{"formula": "tetragonal In1 Ni1 Pd1 Sn1", "sg": "P4mm, no. 99", "xc": "DFT-r2SCAN", "density of electronic states g(E) within roughly 0.2 eV on either side of the Fermi level [states/eV per atom]": 0.362, "Fermi-surface average of vF [10⁵ m/s]": 6.891}
{"formula": "trigonal Cu1 Mg2", "sg": "P-3m1, no. 164", "xc": "DFT (LDA)", "density of electronic states g(E) within roughly 0.2 eV on either side of the Fermi level [states/eV per atom]": 0.334}
{"formula": "bcc Pb", "xc": "MS2", "density of electronic states g(E) within roughly 0.2 eV on either side of the Fermi level [states/eV per atom]": 0.587, "Fermi-surface average of vF [10⁵ m/s]": 13.40}
{"formula": "CoCu4Al5", "sg": "C2/m", "xc": "DFT-HSE06", "density of electronic states g(E) within roughly 0.2 eV on either side of the Fermi level [states/eV per atom]": 0.246}
{"formula": "monoclinic ordered Al1.5Ga0.5S2Te", "sg": "Cm, no. 8", "xc": "DFT (LDA)", "density of electronic states g(E) within roughly 0.2 eV on either side of the Fermi level [states/eV per atom]": 0.066}
{"formula": "Ta3PbC", "sg": "Cmcm", "xc": "DFT-HSE06", "density of electronic states g(E) within roughly 0.2 eV on either side of the Fermi level [states/eV per atom]": 0.436}
{"formula": "rhombohedral O1 Zr3", "sg": "R-3c, no. 167", "xc": "DFT (LDA)", "density of electronic states g(E) within roughly 0.2 eV on either side of the Fermi level [states/eV per atom]": 0.463}
{"formula": "monoclinic ordered Si0.5Sn0.25Ge0.25", "sg": "C2/m, no. 12", "xc": "DFT-PBEsol", "remark": "doubtful: a label or description may not fit the structure that was computed", "density of electronic states g(E) within roughly 0.2 eV on either side of the Fermi level [states/eV per atom]": 0.479}
{"formula": "trigonal Fe7 Pd2", "sg": "P-3m1, no. 164", "xc": "DFT-r2SCAN", "density of electronic states g(E) within roughly 0.2 eV on either side of the Fermi level [states/eV per atom]": 0.561, "spin polarisation of the electronic states near the Fermi level [%]": -57.16, "largest on-site spin moment [μ_B]": 3.176}
{"formula": "NaCl-type NpN", "xc": "PBEsol+SOC", "density of electronic states g(E) within roughly 0.2 eV on either side of the Fermi level [states/eV per atom]": 1.889, "largest on-site spin moment [μ_B]": 2.242, "maximum absolute site-resolved orbital moment m_orb [μ_B]": 2.353, "experiment": "ordered moment = 1.4 μB (polycrystal, for Np)"}
{"formula": "cubic Ca1 Fe1 O6 Ra1 Sr1", "sg": "F-43m, no. 216", "xc": "DFT-r2SCAN", "density of electronic states g(E) within roughly 0.2 eV on either side of the Fermi level [states/eV per atom]": 0.413, "spin polarisation of the electronic states near the Fermi level [%]": -99.94, "largest on-site spin moment [μ_B]": 2.386}
{"formula": "tetragonal Ga2 Hg2 Sr1", "sg": "P4/nmm, no. 129", "xc": "DFT-PBEsol", "remark": "doubtful", "density of electronic states g(E) within roughly 0.2 eV on either side of the Fermi level [states/eV per atom]": 0.342}